Computed values

| formula | space group | case | method | remark | result | measured |
|---|---|---|---|---|---|---|
| BaCaZr2O6 | P4/mmm, No. 123 | - | GGA-PBEsol | - | volume 14.2 Å³ per atom | - |
| Li2In | Cmcm, No. 63 | - | PET-OMat-S (machine-learned potential) | - | bulk modulus 28 GPa | - |
| Na2TaNbO6 | P4/mmm, No. 123 | +1.12% shear, axes [001] and [100] | GGA-PBEsol | - | calculated smallest direct gap 1.999 eV | - |
| B2 CoAl | Pm-3m | -0.5% biaxial strain in the (001) plane | CHGNet 0.3.0 (machine-learned potential) | - | energy relative to the unstrained cell 0.340 meV/atom; mean in-plane stress, positive in tension -0.877 GPa | - |
| WO3 | Pm-3m | +2.4% uniaxial strain along [111], other dimensions held | r²SCAN | without LO-TO splitting | highest zone-center phonon 575 cm⁻¹ | - |
| Ca2FeO3Cl | - | sheet, in-plane εxx = εyy = -2% | PW91 | - | density of states within about 0.2 eV of the Fermi level 0.376 states/eV per atom; spin polarisation near the Fermi level -74.91 %; largest spin moment on one atom 3.457 μB | - |
| w-BN | P6_3mc, No. 186 | uniaxially strained by +3% along [0001] | r²SCAN | - | static dielectric constant 7.1 | unstrained BN (cubic): static permittivity = 7.1 (polycrystal, 298 K, hot-pressed compact of crystallites, infrared reflectivity oscillator analysis) |
| ordered Hf0.5Zr0.5Cl4 | P2, No. 3 | - | LAK | doubtful | hole mass (harmonic mean over directions) 2.086 m_e | - |
| ordered Sn0.5Ge1.5Pb | I-4m2, No. 119 | - | GGA-PBE | without LO-TO splitting | highest zone-center phonon 197 cm⁻¹ | - |
| Cs2CaCl4 | I4/mmm, No. 139 | - | GGA-PBEsol | - | volume 34.5 Å³ per atom | - |
| CsAg2In2As3 | P-4m2, No. 115 | +1.5% isotropic strain within the (001) plane | SevenNet-0 (machine-learned potential) | without LO-TO splitting | highest zone-center phonon 163 cm⁻¹ | - |
| PbZnSSe | Pmm2, No. 25 | - | GGA-PBEsol | - | volume 27.6 Å³ per atom | - |
| CdZn4S5 | I-4m2 | - | PET-MAD-S 1.6 (machine-learned potential) | - | volume 20.6 Å³ per atom | - |
| CdSn5O6 | Cm | - | GGA-PBE | - | formation energy -1.22 eV per atom | - |
| CdCl2 | - | sheet | r²SCAN | - | lattice constant a 3.857 Å; mean distance to the nearest neighbour 2.652 Å; height between the outermost atoms 2.880 Å | - |
| ordered In0.75Al0.25N | Pc, No. 7 | - | HSE03 | - | calculated band gap 1.29 eV | - |
| Ag2In2Bi | Cm, No. 8 | - | r²SCAN | doubtful: it includes the strain energy of another functional's geometry | formation energy 0.11 eV per atom | - |
| TiV | Pmmn | - | r²SCAN | doubtful: it includes the strain energy of another functional's geometry | formation energy 0.16 eV per atom | - |
| SnPbHf2O6 | Amm2, No. 38 | - | SevenNet-l3i5 (machine-learned potential) | - | formation energy -2.55 eV per atom | - |
| Sn3Ge3N8 | Pm | +3% biaxial strain in the (001) plane, other dimensions held | PET-MAD-S 1.6 (machine-learned potential) | - | energy relative to the unstrained cell 21.85 meV/atom; mean in-plane stress, positive in tension 7.959 GPa | - |
| Li2MnF6 | P-3m1 | -2% biaxial strain in the (0001) plane | GGA-PBEsol | - | volume 9.9 Å³ per atom | unstrained Li2MnF6 (P-3m1): volume = 10.44 Å³/atom (diffraction) |
| W3Ge2Si4 | Cm | +2.25% biaxial strain in the (001) plane | PET-OMat-S (machine-learned potential) | - | volume 14.7 Å³ per atom | - |
| NiFe | R-3m, No. 166 | - | PET-OMat-S (machine-learned potential) | - | formation energy -0.01 eV per atom | - |
| CdSiAs2 | R3m, No. 160 | -2.4% isotropic strain within the (0001) plane | PET-MAD-S 1.6 (machine-learned potential) | - | energy relative to the unstrained cell 9.091 meV/atom; mean in-plane stress, positive in tension -2.482 GPa | - |
| CaLa4HgSe8 | I-4, No. 82 | - | PET-OMat-S (machine-learned potential) | - | volume 26.8 Å³ per atom | - |
| GaAlNP | P-6m2 | - | RPBE | - | volume 16.1 Å³ per atom | - |
| W3Ti | R-3m, No. 166 | at the lattice parameters of W3Mo | GGA-PBEsol | - | density of states within about 0.2 eV of the Fermi level 0.884 states/eV per atom; mean Fermi velocity 4.719 10⁵ m/s; Drude plasma energy (in the basal plane) 6.445 eV; resistivity times mean free path, ρλ (mean over directions) 6.828 10⁻¹⁶ Ω m²; resistivity times mean free path, ρλ (in the basal plane) 7.412 10⁻¹⁶ Ω m²; resistivity times mean free path, ρλ (along c) 5.898 10⁻¹⁶ Ω m² | - |
| SrNi2O3 | Pmmn | - | r²SCAN | - | largest spin moment on one atom 0.840 μB | - |
| LiFe6Ge3Si | R3m | - | MACE-MPA-0 (machine-learned potential) | - | volume 12.7 Å³ per atom | - |
| Mg4GeSiO8 | P3m1 | - | MACE-MPA-0 (machine-learned potential) | - | lowest optical phonon at the zone centre (negative if imaginary) 131.5 cm⁻¹ | - |
| TaNbAs2P2 | Cm, No. 8 | - | GGA-PBEsol | - | calculated band gap 0.00 eV | - |
| PdAu3 | C2/m, No. 12 | +1.6% isotropic strain within the (100) plane | GGA-PBE | - | longest distance from Pd to its first shell of neighbours 3.013 Å; strain normal to the (100) plane -1.816 % | - |